How well do first-principles methods describe C24H18N6 (P-1)?

Volume. Measurements give 10.20 Å³/atom (298 K, diffraction). Calculations give 9.55 Å³/atom with r2SCAN+rVV10, 9.701 Å³/atom with PET-OMAD-S+D3(BJ) (machine-learned potential), 9.36 Å³/atom with vdW-DF3-opt1, 9.954 Å³/atom with HSE06+D3, 9.73 Å³/atom with rVV10, 9.667 Å³/atom with r2SCAN+D3(BJ) and 10.14 Å³/atom with PET-OMat-S+D3(BJ) (machine-learned potential).